First-principles data

compound & symmetry & system & functional & remark & result & experiment \\
\hline
Ga$_{2}$TeSe & No. 160 & - & PBE+D3(BJ) & - & calculated minimum direct band gap 0.300 eV & GaTe0.5Se0.5 (alloy, monoclinic, C2/m): band gap = 1.8 eV (nanostructure, photoluminescence) \\
NbOBrI & - & atomically thin sheet, biaxial strain ε$_{∥}$ = -0.75% & DFT (PBEsol) & - & conduction band minimum below the vacuum level 4.84 eV & - \\
HfTaVTe$_{6}$ & No. 156 & - & DFT-LDA & - & calculated band gap E$_{g}$ 0.00 eV & - \\
MoSeTe & No. 186 & - & PET-OMat-S+D3(BJ) (machine-learned potential) & - & VRH shear modulus G 38.87 GPa; E$_{VRH}$ 94.51 GPa; elastic constant C$_{11}$ 162.2 GPa; elastic constant C$_{12}$ 33.69 GPa; elastic constant C$_{13}$ 16.72 GPa; elastic constant C$_{33}$ 76.87 GPa & - \\
ScLaBiFeO$_{6}$ & No. 146 & +2.4% isotropic strain within the (0001) plane & DFT (PBE) & - & maximum atom-resolved spin moment 3.916 μB & - \\
InGa$_{4}$P$_{3}$Sb$_{2}$ & No. 8 & - & DFT (PBEsol) & - & orientationally averaged effective hole mass (harmonic average) 0.080 m0 & - \\
CsCdSb & P4/nmm & - & r2SCAN+D4 & - & lowest q = 0 optical phonon frequency ν$_{opt}$ (minus sign if imaginary) 23.22 1/cm & - \\
Tl$_{4}$V$_{2}$O$_{7}$ & No. 164 & - & DFT (PBE) & - & orientationally averaged effective hole mass (harmonic average) 0.708 m0 & - \\
InGaN2 & Pmc21 & +1.5% uniaxial strain along [010] & HSE06@PBE & - & calculated band gap E$_{g}$ 1.51 eV & In0.5Ga0.5N (alloy, wurtzite, P63mc): band gap = 1.75 eV (film, 295 K, optical absorption) \\
GeSiO$_{4}$ & No. 5 & - & SevenNet-l3i5 (machine-learned potential) & - & formation energy from the elements -2.20 eV per atom & - \\
MoS2 & - & sheet, +3% uniaxial strain along a shortest lattice vector & GFN1-xTB (tight binding) & without LO-TO splitting & highest phonon wavenumber at q = 0 (without LO–TO splitting) 403 1/cm & - \\
TaV$_{3}$O$_{8}$ & No. 65 & +1.6% isotropic strain within the (100) plane & DFT (PBEsol) & - & cell length a 6.451 angstrom; b-axis length 6.626 angstrom; unit-cell edge length c 5.892 angstrom; ρ$_{calc}$ 6.089 g/cm3; nearest-neighbor distance averaged over all atoms 1.949 angstrom; min. Ta–1NN distance 1.996 angstrom & - \\
YGe2TaO8 & I-4m2 & on the lattice of YSi2TaO8 & r2SCAN+rVV10 & - & calculated band gap E$_{g}$ 4.45 eV & - \\
spinel MgRh$_{2}$O$_{4}$ & - & - & HSE06@PBE & - & calculated minimum direct band gap 2.989 eV & - \\
WTe$_{2}$ & No. 205 & - & r2SCAN meta-GGA & - & density of states within about 0.4 eV of the Fermi energy 1.306 states/eV per atom & - \\
Pt$_{3}$PdGe$_{2}$Si$_{2}$ & No. 6 & +1.6% strain applied along the [001] axis & PET-MAD-S 1.6 (machine-learned potential) & - & cell volume per atom 15.8 A^3/atom & - \\
SnGe3Te4 & R3m & - & r2SCAN meta-GGA & without LO-TO splitting & highest phonon wavenumber at q = 0 (without LO–TO splitting) 152 1/cm & - \\
Mn$_{2}$SeTe & No. 187 & +0.5% isotropic strain within the (11$\bar{2}$0) plane & PET-OMat-S (machine-learned potential) & - & cell volume per atom 21.4 A^3/atom & - \\
LiY$_{2}$Zn$_{8}$In & No. 47 & - & vdW-DF-C09 & - & density of states within about 0.4 eV of the Fermi energy 0.447 states/eV per atom & - \\
InBPAs & No. 160 & - & PET-OMat-S+D3(BJ) (machine-learned potential) & - & lowest q = 0 optical phonon frequency ν$_{opt}$ (minus sign if imaginary) 76.12 1/cm & - \\
LiV$_{2}$O$_{4}$ & No. 10 & - & DFT (PBEsol) & - & magnetization M 0.42 μB per atom & - \\
BaHf2O6Sr & P4/mmm, No. 123 & - & MACE-MPA-0 (machine-learned potential) & - & cell volume per atom 14.5 A^3/atom & - \\
SiGe & No. 15 & P = 1.5 GPa & r2SCAN meta-GGA & - & cell length a 7.801 angstrom; b-axis length 7.800 angstrom; unit-cell edge length c 6.752 angstrom; ρ$_{calc}$ 3.987 g/cm3; nearest-neighbor distance averaged over all atoms 2.365 angstrom; min. Si–1NN distance 2.342 angstrom & - \\
MnFeAsCl & No. 156 & P = 4 GPa & DFT (PBEsol) & doubtful & density of states within about 0.2 eV of the Fermi energy 0.511 states/eV per atom; electron spin polarization in an energy window around E$_{F}$ 8.24 % & - \\
HfZrCN & No. 156 & - & PET-OMat-S (machine-learned potential) & without LO-TO splitting & highest phonon wavenumber at q = 0 (without LO–TO splitting) 682 1/cm & - \\
GaBNAs & P-6m2 & +2% uniaxial strain along [11-20] & PBE+D3(BJ) & - & cell volume per atom 16.1 A^3/atom & - \\
WMoO$_{6}$ & - & atomically thin sheet, biaxial strain ε$_{∥}$ = +1.5% & PET-OMat-S (machine-learned potential) & - & strain-induced change in total energy 5.811 meV atom⁻¹; mean normal membrane stress (tension positive) 3.318 N/m & - \\
Sn$_{3}$SSe$_{2}$ & No. 63 & - & PET-MAD-S 1.6 (machine-learned potential) & - & ΔE relative to the I4/mmm configuration -3.744 meV atom⁻¹ & - \\
Al & No. 225 & - & DFT (PBEsol) & - & elastic constant C$_{44}$ 38.79 GPa & C44 = 28.3 GPa (fcc, single crystal) \\
HfTi$_{2}$TaN$_{4}$ & No. 156 & - & PET-OMAD-S (machine-learned potential) & - & lowest q = 0 optical phonon frequency ν$_{opt}$ (minus sign if imaginary) 49.88 1/cm & - \\
CoPt$_{3}$Ge$_{4}$ & No. 6 & - & SevenNet-l3i5 (machine-learned potential) & - & VRH shear modulus G 29.17 GPa; E$_{VRH}$ 81.86 GPa; polycrystalline Poisson's ratio ν (Hill average) 0.403; v$_{L}$ (polycrystal) 3.839 km s⁻¹; transverse sound velocity v$_{t}$ of the polycrystalline aggregate 1.547 km s⁻¹; Debye characteristic temperature from elastic data 207.4 K & - \\
Hf$_{3}$NbO$_{8}$ & No. 121 & - & DFT (PBEsol) & doubtful & density of states within about 0.4 eV of the Fermi energy 0.336 states/eV per atom & - \\